{"formula": "ordered Sn0.125Si0.375Ge0.5", "sg": "R3m", "xc": "HSE06 hybrid DFT", "calculated minimum direct band gap [eV]": 0.452}
{"formula": "In5GaP4Sb2", "sg": "C222", "xc": "B1WC", "calculated minimum direct band gap [eV]": 0.602}
{"formula": "At2Zn", "sg": "P-3m1", "xc": "r2SCAN+D3(BJ)", "calculated minimum direct band gap [eV]": 2.029}
{"formula": "ordered CdS0.6Se0.4", "sg": "I-4m2", "case": "[001] axis strained uniaxially by -2%", "xc": "HSE06 hybrid DFT", "calculated minimum direct band gap [eV]": 1.784, "strain-induced change in total energy [meV/atom]": 0.920, "stress along the uniaxial loading direction (positive for tension) [GPa]": -0.530}
{"formula": "Bi2GeTe4", "sg": "R-3m", "measured": "band gap 0.23 eV", "xc": "optPBE-vdW", "calculated minimum direct band gap [eV]": 0.691}
{"formula": "PtSSe5Sn2", "sg": "P3m1", "case": "at 2 GPa", "xc": "r2SCAN+rVV10", "calculated minimum direct band gap [eV]": 1.172}
{"formula": "BrOSr", "sg": "C2/m", "case": "at 3 GPa", "xc": "HISS", "calculated minimum direct band gap [eV]": 5.529}
{"formula": "zinc sulfide (ZnS)", "sg": "P3m1", "case": "biaxially strained by +1% in the (11-20) plane", "measured": "unstrained ZnS (β, F-43m): band gap 3.6 eV (0 K)", "xc": "HSEsol", "calculated minimum direct band gap [eV]": 3.148}
{"formula": "BaZrSi2O7", "sg": "C2", "xc": "r2SCAN+D3(BJ)", "calculated minimum direct band gap [eV]": 5.133}
{"formula": "ordered Ba0.25Sr0.75Te", "sg": "Cmmm", "xc": "DFT (PBEsol)", "calculated minimum direct band gap [eV]": 1.515}
{"formula": "ε-indium monoselenide", "sg": "P-6m2", "case": "[11-20] axis strained uniaxially by +1.5%", "measured": "unstrained InSe (P-6m2): band gap 1.31 eV (4 K, near-band-edge photoluminescence peak)", "xc": "HSE06+D3", "calculated minimum direct band gap [eV]": 1.104, "strain-induced change in total energy [meV/atom]": 1.210, "stress along the uniaxial loading direction (positive for tension) [GPa]": 0.862}
{"formula": "ordered Sc0.5Al0.5N", "sg": "P2/m", "xc": "GW (G0W0@HSE06)", "calculated minimum direct band gap [eV]": 2.317}